{"formula": "LiRhS₂", "sg": "P3̄m1", "case": "under +4.5% shear between [0001] and [11̄00]", "xc": "WC", "calculated direct band gap [eV]": 0.952}
{"formula": "Mg₂HgZn₂S₅", "sg": "R3m", "case": "using the Mg₂HgZn₂Se₅ cell parameters", "xc": "HSEsol", "calculated direct band gap [eV]": 1.605}
{"formula": "ZrSn₂S₅Se", "sg": "P3m1", "case": "-0.8% (0001) biaxial strain", "xc": "r²SCAN+D3(BJ)", "calculated direct band gap [eV]": 1.435}
{"formula": "Rb₂PtSe₂", "sg": "Immm", "case": "under biaxial strain of +3.6% in the (100) plane, other dimensions fixed", "xc": "HSE06", "calculated direct band gap [eV]": 2.580, "strain energy per atom [meV atom⁻¹]": 12.76, "avg. in-plane stress (+ = tension) [GPa]": 1.776}
{"formula": "MgZnO₂", "sg": "P4/nmm", "case": "at p = 4 GPa", "xc": "LDA", "calculated direct band gap [eV]": 3.545, "experiment": "MgZnO2 (alloy, P63mc): band gap = 4.5 eV (film)"}
{"formula": "Li2GeMoN4", "sg": "I-4", "xc": "DD-r²SCANH", "calculated direct band gap [eV]": 3.358}
{"formula": "ZnHg₂SSe₂", "sg": "Cmc2₁", "case": "using the CdHg₂SSe₂ cell parameters", "xc": "r²SCANh", "calculated direct band gap [eV]": 0.577}
{"formula": "KSbS₂", "sg": "C2/c", "case": "uniaxial [010] strain of +0.75%", "xc": "B1WC", "calculated direct band gap [eV]": 2.477, "experiment": "unstrained KSbS2 (C2/c): band gap = 1.67 eV (polycrystal, 300 K, database entry flagged as not calculated)"}
{"formula": "SrBiSe₃", "sg": "C2/m", "xc": "GLLB-SC", "calculated direct band gap [eV]": 2.173}
{"formula": "ZnSe", "sg": "R3m", "case": "-2% biaxial strain in the (0001) plane", "xc": "LC-ωPBE", "calculated direct band gap [eV]": 7.251, "strain energy per atom [meV atom⁻¹]": 8.701, "avg. in-plane stress (+ = tension) [GPa]": -3.239, "experiment": "unstrained ZnSe (F-43m): band gap = 2.58 eV (298 K)"}
{"formula": "Sn₂SiS₂Se₄", "sg": "P3m1", "case": "at p = 3 GPa", "xc": "HISS", "calculated direct band gap [eV]": 1.708}
{"formula": "BaSrSc₂Se₆", "sg": "Cm", "xc": "HSE06", "calculated direct band gap [eV]": 2.709}
{"formula": "HgZnS2", "sg": "P3m1", "xc": "MS2", "calculated direct band gap [eV]": 0.540}
{"formula": "LaScIn2O6", "sg": "R-3", "case": "-0.8% uniaxial strain along [11-20]", "xc": "PBEsol0", "calculated direct band gap [eV]": 5.165}
{"formula": "Pb₂CdS₂Se", "sg": "P3̄m1", "case": "at p = 3 GPa", "xc": "LDA", "calculated direct band gap [eV]": 0.508}
{"formula": "Be₂SeTe", "sg": "P4̄m2", "xc": "HSE06", "calculated direct band gap [eV]": 2.650}